Simulation summary

InSe [R3m] by LDA → volume 27.7 Å³ per atom
BaCl$_{2}$, film, in (10-10) orientation,, approx. thickness 14 Å, I instead of the outermost Cl by PBE+D3(BJ) → ionization potential 6.41 eV
HfSiS [P4/nmm, tetragonal] by PET-OMat-S+D3(BJ) (machine-learned potential) → volume 16.2 Å³ per atom [experimental value: volume = 16.52 Å³/atom (diffraction)]
SiC [Cm] by GFN1-xTB (tight binding) → calculated band gap 2.15 eV [experimental value: SiC (6H, P63mc): band gap = 3.02 eV (0 K, indirect)]
(11-20)-oriented SrGaAl$_{2}$Si surface [P-3m1, trigonal], 4.2-Å-thick slab by PBE → work function 3.74 eV
MgO, film, in (110) orientation,, approx. thickness 10 Å, Ni instead of the outermost Mg by PBE → work function 5.58 eV
ThHf$_{2}$O$_{6}$ [P-31m, trigonal], N$_{\mathrm{O}}$ defect, doped with 16.7% nitrogen by PBEsol → calculated widest gap near the Fermi level 3.075 eV, calculated gap between filled and empty levels 0.535 eV
Sn$_{3}$S$_{5}$Se [P3m1, trigonal], P$_{\mathrm{S}}$ defect (site 1 of 5), site fraction 1/20 by PBE+D3(BJ) → lattice constant a 3.683 Å, lattice constant c 17.74 Å, mean distance from the doped site to its 3 nearest neighbours 2.586 Å, change in volume per atom -0.033 %
LiGaS$_{2}$ [Pmn2$_{1}$, orthorhombic] by PBEsol → hole mass (harmonic mean over directions) 1.035 m_e, shear modulus (Hill average) 17.50 GPa, Young's modulus (Hill average) 46.16 GPa
MoSi$_{5}$C$_{6}$ [Cm, monoclinic], N$_{\mathrm{C}}$ defect (site 6 of 6), site fraction 1/18 by PBEsol → substitution energy -2.11 eV
AuAg$_{2}$ [Cm, monoclinic], neutral V$_{\mathrm{Au}}$ defect (site 2 of 4), 36-atom host supercell, Au-rich regime by LDA (remark: doubtful: it includes the strain energy of another functional's geometry) → formation energy 1.42 eV
(11-20)-oriented ordered Sc$_{0.5}$Ga$_{0.5}$N surface [P3m1, trigonal], 8.4-Å-thick slab by HSE03 → calculated band gap 2.60 eV
(11-20)-oriented CoPtSi$_{4}$ surface [R-3m, rhombohedral], 3.9-Å-thick slab by PBEsol → density of states within about 0.2 eV of the Fermi level 0.435 states/eV per atom
CoNiAs$_{2}$ [P-3m1, trigonal] by PBE → lattice constant a 3.616 Å, lattice constant c 5.021 Å, density 7.812 g/cm³, mean distance to the nearest neighbour 2.424 Å, shortest distance between two atoms 2.411 Å
InGaO3 [R-3], (0001) surface, 14.1 Å film by PBEsol → ionization potential 6.21 eV
(001)-oriented K$_{3}$Cl$_{2}$Br surface [Immm, orthorhombic], 6.9-Å-thick slab by PBE → ionization potential 5.44 eV
GeS, Cl substituting for S in a sheet, 1 in 16 by PBEsol → work function 4.15 eV
ordered W$_{0.5}$Mo$_{0.5}$GeSi [C2/m, monoclinic] by PBEsol → volume 14.1 Å³ per atom
HfZr [P-6m2], (11-20) surface, 16.1 Å film by LDA → calculated band gap 0.00 eV
(100)-oriented LaCuAl$_{3}$ surface [I4mm, tetragonal], 10.6-Å-thick slab by r²SCAN → work function 3.97 eV
CuAlCr4S8 [I-4m2], Cd substituting for Cr, 1 in 8 by PBE → lattice constant a 7.102 Å, lattice constant c 10.03 Å, mean distance from the doped site to its 6 nearest neighbours 2.620 Å, change in volume per atom 2.270 %
SrAl2Si2 [P-3m1], (11-20) surface, 10.4 Å film by r²SCAN → ionization potential 3.69 eV
(010)-oriented PbSnS$_{2}$ surface [Amm2, orthorhombic], 4.1-Å-thick slab by r²SCAN → surface energy 0.21 J/m²
ordered In$_{0.5}$Ga$_{0.5}$Te [I222, orthorhombic] by r²SCAN → volume 31.1 Å³ per atom